* SrLaCu4Si4 (space group Cmmm): DFT (PBEsol) mean atomic volume 16.7 Å3/atom
* SnGeSeTe (space group R3m), 1.5 GPa: hybrid DFT (HSE06) computed band gap Eg 0.56 eV
* AgScSnO4 (space group I-4): hybrid DFT (HSE06) computed band gap Eg 3.06 eV
* Nb3CrC4 (space group Pm-3m), +2% biaxial strain in the (001) plane, other dimensions held: MS1 density of electronic states g(E) within roughly 0.2 eV on either side of the Fermi level 0.292 states/eV per atom, near-EF spin polarization -7.50 %, max. atomic spin moment ms 2.446 Bohr magnetons, strain energy per atom 18.93 meV atom⁻¹, average in-plane stress (σxx + σyy)/2 (tensile > 0) 13.58 GPa
* Hf2TaN (space group Cmmm), in the unit cell of Hf2ZrN: DFT (PBEsol) computed band gap Eg 0.00 eV
* ScZrLiZn (space group P4mm): DFT (r2SCAN) formation energy per atom -0.03 eV atom⁻¹
* AlB2-type niobium diboride: DFT (PBEsol) bulk resistivity at room temperature 8.5 micro-ohm cm [expt.: resistivity 32 μΩ cm (hexagonal)]
* ordered Sc0.5Al0.5N (space group P3m1), -0.75% [11-20] uniaxial strain: evGW@r²SCAN computed band gap Eg 4.84 eV
* orthorhombic beryllium silicon nitride, +0.8% equibiaxial strain in (001): DFT (r2SCAN) lattice parameter a 5.010 Å, lattice constant b 5.787 Å, c 4.662 Å, D_calc 3.199 g cm⁻³, ⟨dNN⟩ 1.750 Å, smallest first-neighbour distance of beryllium 1.772 Å [expt.: BeSiN2 (Pna21): a = 2.869, c = 4.668 Å (mean value; basic cell, superstructure ignored, on the paper's own axes); unstrained BeSiN2 (Pna21): density 3.24 g/cm³ (298 K, X-ray)]
* Mg2ZnO3 (space group I4/mmm), +1.6% uniaxial strain along [001], other dimensions held: PET-OMat-S+D3(BJ) (machine-learned potential) strain energy per atom 2.051 meV atom⁻¹, tension-positive uniaxial stress 4.131 GPa
* SnGeO4 (space group Pnc2): DFT (PBEsol) (remark: without LO-TO splitting) highest phonon wavenumber at q = 0 (without LO–TO splitting) 746 cm⁻¹
* Ca2NiPd (space group Fm-3m): DFT (r2SCAN) lowest zone-centre optic mode frequency (negative when imaginary) 80.85 cm⁻¹
* YTiAl (space group P4/nmm): MACE-MPA-0 (machine-learned potential) C44 31.97 GPa, VRH Poisson's ratio 0.332
* SrLi2GeS2Se2 (space group C2), -1% equibiaxial strain in (001): DFT (r2SCAN) lattice parameter a 10.28 Å, lattice constant b 6.661 Å, c 6.734 Å, D_calc 3.673 g cm⁻³, ⟨dNN⟩ 2.417 Å, smallest first-neighbour distance of strontium 3.133 Å
* Rb2Sb2STe3 (space group P1): r²SCAN+D3(BJ)-ATM computed band gap Eg 1.45 eV
* Hg3S2Se (space group Pmn2_1): PET-OMAD-S (machine-learned potential) bulk elastic modulus 54 GPa
* Li5PS (space group P4/mmm), +0.8% [001] uniaxial strain: DSH computed band gap Eg 2.55 eV
* Hf3CO2 (space group Immm): OFR2 mean atomic volume 11.8 Å3/atom
* Cu2AgZn (space group P4/mmm), on the lattice of Pd2AgZn: HSE03 computed band gap Eg 0.00 eV
* B3 zinc oxide, ε = -2.4% along [110], all other strain components zero: Tersoff (force field) (remark: without LO-TO splitting) highest phonon wavenumber at q = 0 (without LO–TO splitting) 685 cm⁻¹ [expt.: ZnO (P63mc): highest zone-centre phonon 552 cm⁻¹ (the silent B1 mode, at 10 K, by inelastic neutron scattering, on a single crystal)]
* Sc4PdNi2Cu (space group R-3m): GAM density of electronic states g(E) within roughly 0.2 eV on either side of the Fermi level 0.753 states/eV per atom
* Sn3S2Se2Te2 (space group P3m1), in the unit cell of Pt3S2Se2Te2: HSE06+D3(BJ) (remark: doubtful: it relaxed to a cell whose proportions differ from the given one's by over 8%) density of electronic states g(E) within roughly 0.2 eV on either side of the Fermi level 0.216 states/eV per atom
* Zn2PbSiN4 (space group Pm): DFT (r2SCAN) mean atomic volume 12.7 Å3/atom
* Hf4Ni4AlGaSb2 (space group I-4): SevenNet-l3i5 (machine-learned potential) vt (polycrystal) 2.083 km/s, ΘD (elastic) 264.7 K
* AgZnGaS3 (space group Cm): r²SCAN+D4 (remark: doubtful: it includes the strain energy of another functional's geometry) formation energy per atom -0.77 eV atom⁻¹
* Rb4Au4Se2TeS (space group Imm2), 2 GPa: r²SCAN0 computed band gap Eg 3.47 eV
* Ta3InB (space group Pm-3m), in the unit cell of Zr3InB: DFT (r2SCAN) density of electronic states g(E) within roughly 0.2 eV on either side of the Fermi level 1.253 states/eV per atom, direction-averaged Drude plasma frequency 3.196 eV, bulk resistivity × MFP, directional mean 11.81 10⁻¹⁶ Ω m²
* MgIrCu2 (space group P4/mmm): DFT (PBEsol) lowest zone-centre optic mode frequency (negative when imaginary) 160.2 cm⁻¹, phonon-limited in-plane resistivity ρab at 300 K 8.143 micro-ohm cm, phonon-induced electrical resistivity in the c direction at 300 K 9.957 micro-ohm cm, EPC constant λ 0.294, average distance an electron travels between collisions at 300 K 10.67 nm
* ordered Zr4Al0.5Ga0.5 (space group P4/m): DFT (r2SCAN) mean atomic volume 21.5 Å3/atom
* BaSrPH (space group P6_3mc): TASK average electron effective mass 1.25 mₑ
* In4GaP4Sb (space group Imm2), at 3 GPa: DFT (r2SCAN) lowest zone-centre optic mode frequency (negative when imaginary) 33.04 cm⁻¹
* rock-salt scandium monosulfide, ε = +3.6% along [110], all other strain components zero: PET-OMat-S (machine-learned potential) lowest zone-centre optic mode frequency (negative when imaginary) 270.4 cm⁻¹